{"compound": "B1 YSb", "method": "r2SCAN+rVV10", "volume [Å³/atom]": 29.6, "lab value": "volume = 29.28 Å³/atom (diffraction)"}
{"compound": "Sr2La4Bi3O2", "space_group": "I4/mmm", "method": "r2SCAN+rVV10", "states at the Fermi level [per eV per atom]": 0.30}
{"compound": "K9Eu3Si12O32F2", "space_group": "P-1", "method": "HSE06", "calculated band gap [eV]": 4.07}
{"compound": "CaLa2Si2", "space_group": "P4/mbm", "method": "r2SCAN", "mean Bader basin volume (Ca) [Å³]": 15.9, "mean Bader basin volume (La) [Å³]": 27.3, "mean Bader basin volume (Si) [Å³]": 32.0}
{"compound": "Y5NbRu6", "space_group": "No. 71", "method": "r2SCAN", "shear modulus [GPa]": 58.5, "Young's modulus [GPa]": 153, "Poisson ratio": 0.31, "density [g/cm³]": 8.40, "hydrostatic bulk modulus [GPa]": 134, "universal anisotropy index": 0.43}
{"compound": "Nb3Fe8Pt", "space_group": "No. 156", "method": "r2SCAN", "shear modulus [GPa]": 82.5, "Young's modulus [GPa]": 213, "Poisson ratio": 0.29, "density [g/cm³]": 9.50, "hydrostatic bulk modulus [GPa]": 169, "universal anisotropy index": 0.15}
{"compound": "La8Ge3Sb3", "space_group": "No. 5", "method": "r2SCAN+rVV10", "states at the Fermi level per eV per atom of its element (La 5d)": 1.26, "states at the Fermi level per eV per atom of its element (La 4f)": 0.11, "states at the Fermi level per eV per atom of its element (Ge 4s)": 0.010, "states at the Fermi level per eV per atom of its element (Ge 4p)": 0.17, "states at the Fermi level per eV per atom of its element (Sb 5s)": 0.009, "states at the Fermi level per eV per atom of its element (Sb 5p)": 0.11}
{"compound": "AuTe2F", "space_group": "No. 8", "method": "r2SCAN+rVV10", "plasma frequency [eV]": 0.96, "rms Fermi velocity [×10⁵ m/s]": 5.17, "resistivity times mean free path [×10⁻¹⁶ Ω m²]": 280, "lowest plasma frequency [eV]": 0.63, "highest plasma frequency [eV]": 1.17, "resistivity times mean free path along best axis [×10⁻¹⁶ Ω m²]": 205}